Computed values

GaBP2 [I2_12_12_1] by PBE -> cell volume per atom 15.7 Å³ per atom
SiGe [P-6m2], +2% uniaxial strain along [11-20], other dimensions held by PET-OMat-S (machine-learned potential) -> softest optical mode frequency at q = 0 (negative if unstable) 76.09 cm-1
orthorhombic calcium dibromide, +2.4% biaxial strain in the (100) plane by PBEsol -> me* 0.48 mₑ
NaLi2CuHfSe4 [P-42m] by PET-OMat-S (machine-learned potential) -> bulk modulus K 25 GPa
TiOCl [Pmmn], -3% biaxial strain in the (001) plane by LDA -> cell volume per atom 14.7 Å³ per atom; vs expt.: unstrained TiOCl (Pmmn): volume = 17.06 Å³/atom (diffraction)
CdHgTe2 [P-4m2] by PBEsol -> softest optical mode frequency at q = 0 (negative if unstable) 24.37 cm-1
Sr3CaSe4 [Cmmm], -1.6% biaxial strain in the (001) plane by r²SCANh -> theoretical bandgap 3.10 eV
Ti4CN [I-4m2], +0.5% biaxial strain in the (001) plane by PBEsol -> strain along the (001) plane normal -0.286 %
Mg2Cd4S3Te3 [P3m1] by PET-OMat-S (machine-learned potential) -> cell volume per atom 30.0 Å³ per atom
alpha-lithium aluminium oxide, -1% biaxial strain in the (0001) plane by WC -> softest optical mode frequency at q = 0 (negative if unstable) 273.7 cm-1
HfVN2 [Pmmm], -1.5% biaxial strain in the (001) plane by SevenNet-0 (machine-learned potential) -> total energy per atom referenced to zero strain 8.391 meV/atom, mean in-plane stress σ∥ (positive = tensile) -8.953 GPa
Na2Cr2B2O7 [P21/m] by PBE+U -> maximum spin magnetic moment on a single atom 2.960 Bohr magnetons
Ta2O5 (ditantalum pentoxide) [Cmmm], +2% biaxial strain in the (100) plane by PBEsol -> total energy per atom referenced to zero strain 16.17 meV/atom, mean in-plane stress σ∥ (positive = tensile) 9.313 GPa
Zr2NbMo2C5 [I4/mmm] by PET-MAD-S 1.6 (machine-learned potential) -> G_VRH 133.0 GPa, polycrystalline Young's modulus (Hill) 339.4 GPa, stiffness matrix element C11 413.8 GPa, stiffness matrix element C12 234.5 GPa, stiffness matrix element C13 102.7 GPa, stiffness matrix element C33 568.6 GPa
TaMo3 [Pm-3n] by PBEsol -> near-Fermi-level density of states (DOS, window half-width ≈ 0.2 eV) 0.863 states/eV per atom
GaHO2, sheet, on the lattice of AuHO2 by PW91 -> conduction band minimum below the vacuum level 4.09 eV
Bi8Te9 [R-3m] by LDA -> cell volume per atom 33.2 Å³ per atom; vs expt.: volume = 34.02 Å³/atom (diffraction)
K4CoO3 [Cc] by r²SCAN -> maximum spin magnetic moment on a single atom 2.490 Bohr magnetons
NiPt [R-3m], +2% biaxial strain in the (0001) plane by MEAM (force field) -> total energy per atom referenced to zero strain 11.47 meV/atom, mean in-plane stress σ∥ (positive = tensile) 6.607 GPa
LiAgCO3 [Cc] by revPBE -> theoretical bandgap 2.06 eV
NbSiO4 [Cmmm] by r²SCAN -> cell volume per atom 9.7 Å³ per atom
ZrTiC2 [R-3m] by optB86b-vdW -> near-Fermi-level density of states (DOS, window half-width ≈ 0.2 eV) 0.155 states/eV per atom, mean Fermi velocity ⟨vF⟩ 5.382 10⁵ m/s
Al4Se3S [P3m1] by PBE+D3(BJ) -> bulk modulus K 31 GPa
V2N [P-31m], on the lattice of Ta2N by vdW-DF-C09 -> near-Fermi-level density of states (DOS, window half-width ≈ 0.2 eV) 0.902 states/eV per atom
InGaAsSb [P3m1], +1.6% biaxial strain in the (10-10) plane, other dimensions held by PBE+D3(BJ) -> near-Fermi-level density of states (DOS, window half-width ≈ 0.2 eV) 0.097 states/eV per atom
LiNbO3-type zinc metagermanate, +2% biaxial strain in the (0001) plane by GW (G0W0@PBE) -> theoretical bandgap 3.14 eV
NiAgSi4 [P4/mmm] by SevenNet-0 (machine-learned potential) -> softest optical mode frequency at q = 0 (negative if unstable) -114.0 cm-1
SrCaVO4 [I4mm], +2.25% shear strain between [001] and [110] by PBE -> near-Fermi-level density of states (DOS, window half-width ≈ 0.2 eV) 0.318 states/eV per atom, spin polarization around the Fermi energy 82.95 %, maximum spin magnetic moment on a single atom 0.621 Bohr magnetons, total energy per atom referenced to zero strain 1.382 meV/atom, σ_shear 1.548 GPa
rock salt indium mononitride by SevenNet-0 (machine-learned potential) -> formation energy per atom 0.25 eV/atom; vs expt.: InN (P63mc): formation enthalpy = -0.104 eV/atom (298 K)
CuCo2 [P-3m1] by PBEsol -> formation energy per atom 0.07 eV/atom
stannite-type CuZn2GaS4 by PBE+D3(BJ) -> hole effective mass (harmonic mean over directions) 0.440 mₑ
TiMoN2 [Cc], +1.5% biaxial strain in the (100) plane by optB88-vdW -> near-Fermi-level density of states (DOS, window half-width ≈ 0.4 eV) 0.391 states/eV per atom